First-principles data

We ran r2SCAN+rVV10 on AgAu3I8Rb2 (space group C2/c) and found that its shear modulus is 7 GPa and its Young's modulus is 19 GPa.
We ran r2SCAN meta-GGA on Co7Ge8NbTe8 (space group P1) and found that its formation energy is -0.07 eV/atom.
When AuIn16Nb15O48 (space group P1) is calculated with HSE06 hybrid DFT, the calculated band gap is 0.00 eV.
We ran r2SCAN+rVV10 on GaSb3SnZn (space group C222_1) and found that its calculated band gap is 0.27 eV.
We ran r2SCAN+rVV10 on Ba3Ge16Rh4 (space group I4/mmm) and found that its formation energy is -0.43 eV/atom.
As measured, Zr2Al3C4 (P63mc) has a density of 4.73 g/cm³ (ceramic). We ran r2SCAN+rVV10 on Zr2Al3C4 (space group P63/mmc) and found that its density is 4.81 g/cm³, its energy above competing phases is -8 meV/atom, its cohesive energy is 6.63 eV/atom and its states at Fermi level is 0.10 per eV per atom.
We ran r2SCAN+rVV10 on BaLa2MgO5 (space group Immm) and found that its shear modulus is 58 GPa and its Young's modulus is 149 GPa.
Measurements on B2Hf (P6/mmm) find a volume of 9.90 Å³/atom (diffraction). We ran r2SCAN+rVV10 on hexagonal B2Hf and found that its volume is 9.8 Å³/atom.
We ran r2SCAN meta-GGA on the Ga2GeNi2(01-11) surface (space group P-3m1) (no spin) and found that its work function is 4.29 eV.
When Zn4InGaO7 (space group P63/mmc) is calculated with r2SCAN meta-GGA, the shear modulus is 53 GPa and the Young's modulus is 144 GPa.
When the HoO3Sc(101) surface (space group Pnma) is calculated with r2SCAN+rVV10 (remark: about 0.4 eV less on a face of like energy; 4f levels left out), the semilocal ionisation energy is 5.92 eV and the semilocal electron affinity is 0.79 eV.
We ran r2SCAN+rVV10 on Cl3La3Si (space group I4_132) and found that its density is 4.36 g/cm³, its energy above competing phases is -33 meV/atom, its cohesive energy is 5.05 eV/atom and its states at Fermi level is 0.37 per eV per atom.
When Cu3La3Pd2 (space group Cmcm) is calculated with r2SCAN meta-GGA, the shear modulus is 17 GPa and the Young's modulus is 47 GPa.
We ran r2SCAN meta-GGA on TmAuW2O8 (space group P2/c) (remark: 4f moments left out) and found that its magnetic moment is 0.00 μB/atom.
When Ti3Ta2B6 (space group Cmmm) is calculated with r2SCAN meta-GGA, the formation energy is -0.96 eV/atom.
When double perovskite GeLa2MgO6 is calculated with derived from a search for surface states (r2SCAN) (remark: may differ on a face or cut of like energy), the share of the crystal's semilocal gap that the face keeps is 78 %.
In experiments on La (P63/mmc), the work function is 3.3 eV (thermal work function). When the (20-23) surface of dhcp La (space group P63/mmc) is calculated with r2SCAN meta-GGA, the work function is 2.93 eV.
We ran r2SCAN meta-GGA on Ag3F6Pd (space group P2_1/c) and found that its volume is 14.4 Å³/atom.
We ran r2SCAN meta-GGA on MgNbPt2 (space group I4/mmm) and found that its formation energy is -0.63 eV/atom.
We ran HSE06 hybrid DFT on ZrAl8C7 (space group R-3m) and found that its formation energy is -0.28 eV/atom.
When Ga6O14Sr5 (space group P2_1/c) is calculated with r2SCAN meta-GGA, the volume is 14.5 Å³/atom.
Experiment gives AlLuO3 (Pnma) a density of 8.34 g/cm³ (perovskite, single crystal). We ran HSE06 hybrid DFT on AlLuO3 perovskite and found that its calculated least direct gap is 7.74 eV, its calculated band gap with spin-orbit coupling is 7.70 eV, its density is 8.36 g/cm³ and its energy above competing phases is 15 meV/atom.
When AuHf3N (space group Cmcm) is calculated with r2SCAN meta-GGA, the volume is 16.8 Å³/atom.
When the (010) surface of Dy5SiS5 (space group C2/m) is calculated with r2SCAN meta-GGA (remark: on (010), N next to Dy, H to Dy and Si), the barrier to splitting adsorbed NH3 in r2SCAN is 1.09 eV, the barrier to splitting gaseous NH3 in r2SCAN is 0.03 eV, the energy of NH3's fragments side by side in r2SCAN is -0.53 eV and the transition-state energy for splitting NH3 in r2SCAN is 0.033 eV.